[HISS] orthorhombic Nb3CoIr2Al6 (space group No. 65): volume per atom = 14.5 Å^3/atom
[mBJ] cubic ordered MgS0.25Se0.75 (space group No. 221): computed electronic band gap = 2.91 eV
[GW (G0W0@r²SCAN)] rhombohedral KMg4Sb3 (space group No. 166): computed electronic band gap = 1.57 eV
[DFT (r2SCAN)] Zr2AgZn6 (space group P6/mmm): density of states N(E) averaged over approximately EF ± 0.2 eV = 0.566 states/eV per atom
[PET-OMat-S (machine-learned potential)] cubic PtMg2 (space group No. 225): volume per atom = 20.7 Å^3/atom
[LDA+SOC] Ge2SSeTe2 (space group Pm): density of states N(E) averaged over approximately EF ± 0.2 eV = 0.098 states/eV per atom
[DFT (r2SCAN)] orthorhombic CaLaRhNi (space group No. 38): volume per atom = 22.7 Å^3/atom
[BLYP] tetragonal Sr2ZnO2Cl2 (space group No. 139): electron effective mass m* = 0.35 m_0
[DFT-LDA] PbCdSn2Te3Se (space group Pmmm): formation energy = -0.30 eV atom⁻¹
[AM05] tetragonal PdPt5Cu2 (space group No. 139) (remark: doubtful: it includes the strain energy of another functional's geometry): mixing energy relative to Pt3Cu and Pd3Cu in the P4/mmm structure = -14.10 meV atom⁻¹
[SevenNet-l3i5+D3(BJ) (machine-learned potential)] tetragonal BaCaSbF (space group No. 129) (remark: doubtful: it relaxed to a cell whose proportions differ from the given one's by over 8%): lowest optical phonon frequency at Γ (imaginary shown as negative) = 30.31 cm^-1
[DFT (r2SCAN)] cubic Ba2CrTeO6 (space group No. 225): volumetric mass density = 6.732 g/cc, cell length a = 8.158 Å
[DFT (PBEsol)] NbW3CN3 (space group Amm2): volume per atom = 10.3 Å^3/atom
[DFT (PBEsol)] triclinic AgGeSiAs3 (space group No. 1): volume per atom = 22.9 Å^3/atom
[DFT (r2SCAN)] monoclinic Mg4VPAs6 (space group No. 8): formation energy = -0.35 eV atom⁻¹
[SevenNet-l3i5 (machine-learned potential)] trigonal CsNaSn2Sb2 (space group No. 164): C11 = 21.97 GPa, C12 = 21.81 GPa, C13 = 8.68 GPa, C33 = 20.10 GPa, C44 = 5.43 GPa
[MACE-MPA-0 (machine-learned potential)] trigonal Al2NP (space group No. 156): compression modulus = 116 GPa
[DFT (r2SCAN)] orthorhombic NbGa (space group No. 63), (010) biaxial strain, ε = -1%: lowest optical phonon frequency at Γ (imaginary shown as negative) = 94.22 cm^-1
[HSE12] hexagonal VAuAl (space group No. 194) (remark: not the ground state): compression modulus = 123 GPa
[N12] CuHg2GaTe3S (space group Cm) (remark: without LO-TO splitting): highest-frequency Γ mode without LO–TO splitting = 290 cm^-1
[DFT (PBEsol)] Sr2SnPbSi (space group Pm): density of states N(E) averaged over approximately EF ± 0.2 eV = 0.410 states/eV per atom
[N12] IrPd (space group P4/mmm) (remark: without LO-TO splitting): highest-frequency Γ mode without LO–TO splitting = 205 cm^-1
[hybrid DFT (HSE06)] cubic ordered CoSn0.25Ge1.75 (space group No. 215): computed electronic band gap = 0.00 eV
[hybrid DFT (HSE06)] monoclinic Mg2Zn3S2SeTe2 (space group No. 8) (remark: doubtful: it includes the strain energy of another functional's geometry): mixing energy relative to Zn5S2SeTe2 and Mg5S2SeTe2 in the Cm structure = 20.61 meV atom⁻¹
[DFT-LDA] BeO (space group F-43m): mean electronic dielectric constant ε∞ = 3.100, polarization-averaged long-wavelength refractive index = 1.761, optical birefringence (extraordinary minus ordinary) = 0.000 [experiment: BeO (P63mc): refractive index 1.71 (average index), size of the birefringence 0.014 (single crystal); BeO (wurtzite, P63mc): electronic permittivity 2.95]
[DFT (r2SCAN)] Zn3S2Te (space group I-4m2), -0.5% uniaxial strain along [001]: isotropic average of the lattice thermal conductivity tensor at room temperature = 12.40 W/m·K, phonon thermal conductivity κph in the plane normal to c at room temperature = 14.23 W/m·K, average κL at room temperature (isotopically pure) = 13.05 W/m·K
[r²SCAN+SOC] Nb2Pb (space group I4/mmm): volume per atom = 19.8 Å^3/atom
[OFR2] 10H-SiC (space group P3m1), at 4 GPa: volume per atom = 10.2 Å^3/atom [experiment: SiC (P3m1) at ambient pressure: volume 10.34 Å³/atom (diffraction)]
[DFT (PBEsol)] Rb2CaMgF6 (space group Fm-3m), at 4.5 GPa (remark: without LO-TO splitting): highest-frequency Γ mode without LO–TO splitting = 520 cm^-1
[DFT (r2SCAN)] rhombohedral ScGaAl2O6 (space group No. 160): electron effective mass m* = 0.47 m_0
[PET-OMAD-S (machine-learned potential)] tetragonal Hf2Ir2BiSb (space group No. 115): volume per atom = 21.1 Å^3/atom
[hybrid DFT (HSE06)] tetragonal Cu4MnSe4 (space group No. 121), under 4 GPa: computed electronic band gap = 0.00 eV